Simulation summary

GdBiTe3 (R3m, #160)
functional: DFT (r2SCAN)
ΔHf: -0.9 eV per atom

Dy2BC (C2/m, #12)
functional: DFT (r2SCAN)
G: 42 GPa
Young's modulus: 104 GPa

NdTiGe (P4/nmm)
functional: DFT (r2SCAN)
remark: 4f moments left out; the magnetic order is undecided
net spin moment: 0.5 μB per atom

Ti2Nb3 (I4/mmm, #139)
functional: DFT (r2SCAN)
D_calc: 7.00 g/cm³
energy above the convex hull of competing phases: 75 meV/atom
cohesive energy: 5.66 eV per atom
N(EF): 1.47 per eV per atom

Ag6ZnIn2 (P42/mnm), (211) surface
functional: DFT (r2SCAN)
γ_surf: 0.8 J/m2

Sc2Pd3Ga (P-3m1)
functional: DFT (r2SCAN)
average volume per atom: 17 Å^3/atom

CaIn2O4 (P2_1/c, #14)
functional: HSE06, on the structure from r²SCANh
optical dielectric constant ε∞ calculated with HSE06: 3.86

Sc4NiPt2 (R-3m, #166)
functional: Ziman's formula (on r²SCAN's electron-phonon coupling, with PBEsol's spin-orbit correction)
r2SCAN phonon-limited temperature coefficient of resistivity α at room temperature with any correction for spin-orbit coupling: 0.363 % per K

CaZnSi (P63/mmc)
functional: phonons alone in r²SCAN, at 300 K
electronic mean free path ℓ at room temperature from r²SCAN, with any spin–orbit coupling correction included: 17.7 nm
ρph(300 K): 80.39 uOhm cm

W4Mo5 (I4/mmm, #139)
functional: DFT (r2SCAN)
second-largest principal plasma energy ħω_p as a fraction of the largest: 0.98
solar absorption efficiency of a flat surface: 36 %
visible light transmittance of a film 200 nm thick: 0.00 %
Q_LSP (−ε′/ε″) at 555 nm: 0.00
R(555 nm): 57 %
reflectivity difference ΔR between polarisations at λ = 555 nm: 0 points

Zn2SiO4-III
functional: hybrid DFT (HSE06)
lattice thermal conductivity κa at room temperature (Boltzmann transport, HSE06 hybrid functional): 11.09 W/m·K
lattice contribution to the thermal conductivity along b at room temperature (Boltzmann transport, HSE06 hybrid functional): 15.36 W/m·K
BTE-predicted c-direction phonon thermal conductivity κph at room temperature in HSE06: 14.53 W/m·K
Λ50 at room temperature (phonon BTE, HSE06): 150.8 nm
average isotopically pure lattice thermal conductivity at room temperature (BTE, HSE06): 14.11 W/m·K
τ_4ph⁻¹/τ_tot⁻¹ for heat-carrying phonons at room temperature (HSE06, Boltzmann equation): 9.3 %

BaLu2O4 (Cmcm, #63)
functional: PBE0
theoretical minimum direct band gap: 5.21 eV
theoretical band-gap energy (incl. SOC): 5.14 eV
D_calc: 8.67 g/cm³
energy above the convex hull of competing phases: 45 meV/atom

Zn3MnS4 (I-42m, #121)
functional: r²SCAN+rVV10
lowest zone-center optical phonon frequency: 89 cm-1

In2BiAs (P-4m2), (110) surface
functional: r²SCAN+rVV10
γ_surf: 0.6 J/m2

RhPSe (P2_13, #198)
functional: BSE on r²SCAN
P K-edge linear dichroism: 0.00 Mb
BSE core-exciton binding energy of the first P K-edge peak: -0.3 eV

Li2SiS3 (Cmc21)
functional: DFT (r2SCAN)
D_calc: 1.95 g/cm³
energy above the convex hull of competing phases: -9 meV/atom
cohesive energy: 3.99 eV per atom
experiment: density 1.97 g/cm³ (equilibrium orthorhombic, calculated from lattice parameters)

ordered Ti2Ga2.5Al0.5 (P4/m, #83)
functional: DFT (r2SCAN)
bulk modulus B0: 119 GPa

YAl3N4 (Cm)
functional: hybrid DFT (HSE06)
theoretical Eg: 3.7 eV

ordered In0.5Al0.5Sb (P-4m2, #115)
functional: Boltzmann equation in r²SCAN
relative coherence contribution to the lattice thermal conductivity at room temperature (BTE, r2SCAN): 0.21 %
κL anisotropy (max/min) at room temperature from the r²SCAN phonon BTE: 1.30
300 K lattice thermal conductivity (LTC) in the lowest-κ direction from r2SCAN Boltzmann transport calculations: 14.26 W/m·K
mean relative phonon linewidth at room temperature (BTE, r2SCAN): 0.51 %
r2SCAN direction-averaged lattice thermal conductivity κL at room temperature: 17.1 W/m·K

Mg3NiSi3 (C2/m, #12), (001) face, without spin polarization
functional: DFT (r2SCAN)
γ_surf: 0.7 J/m2

Fe10Al6B (P-31m), (11-21) surface
functional: DFT (r2SCAN)
vacuum work function: 4.1 eV

Ag2ZnMnO4 (P2/m)
functional: r²SCAN+U
r2SCAN+U BTE phonon MFP at 50% thermal conductivity accumulation at room temperature: 51.3 nm
Γ_4ph/Γ_total of heat-carrying phonons at room temperature (r2SCAN+U, BTE): 18.0 %

TaVO4 (I4_1md, #109)
functional: r²SCAN+U
remark: without scattering by spins
lattice thermal conductivity along the a axis at room temperature from the Boltzmann transport equation with r2SCAN+U: 11.53 W/m·K
κ_lat,b (300 K, BTE, r²SCAN+U): 11.53 W/m·K
κL along c at room temperature (r2SCAN+U, phonon BTE): 10.98 W/m·K
lattice thermal conductivity along the most conductive direction at room temperature (BTE, r2SCAN+U): 11.53 W/m·K
κl,avg (300 K, isotopically pure, BTE, r²SCAN+U): 11.35 W/m·K

GaSiO3 (I4_1/a, #88)
functional: hybrid DFT (HSE06)
theoretical minimum direct band gap: 4.66 eV
theoretical band-gap energy (incl. SOC): 4.61 eV

InZr3N2 (P6_3/mmc, #194)
functional: r²SCAN, from the optical spectrum
intraband plasma frequency: 2.72 eV

Sc3SiTe2 (C2/m)
functional: Meep, on r²SCAN
polarization extinction ratio (PER) of the wire grid at 365 nm: 23.2 dB
optical transmission through the wire-grid polarizer (WGP) at 365 nm: 67 %

HfSi2 (Fddd, #70)
functional: DFT (r2SCAN)
G: 109 GPa
Young's modulus: 261 GPa

RbGd2CuSe4 (Cmcm)
functional: DFT (r2SCAN)
average volume per atom: 27 Å^3/atom
experiment: volume 26.63 Å³/atom (diffraction)

SrMg5Sn2 (Immm, #71), (010) face
functional: DFT (r2SCAN)
vacuum work function: 3.1 eV

cubic perovskite SrGeO3
functional: HSE06, on the structure from r²SCAN
optical dielectric constant ε∞ calculated with HSE06: 4.00

ZrCoGe2 (P4/nmm, #129)
functional: r²SCAN+rVV10
theoretical Eg: 0.0 eV

YInSe3 (R3m, #160)
functional: r²SCAN+rVV10
D_calc: 5.12 g/cm³
energy above the convex hull of competing phases: 26 meV/atom
cohesive energy: 4.43 eV per atom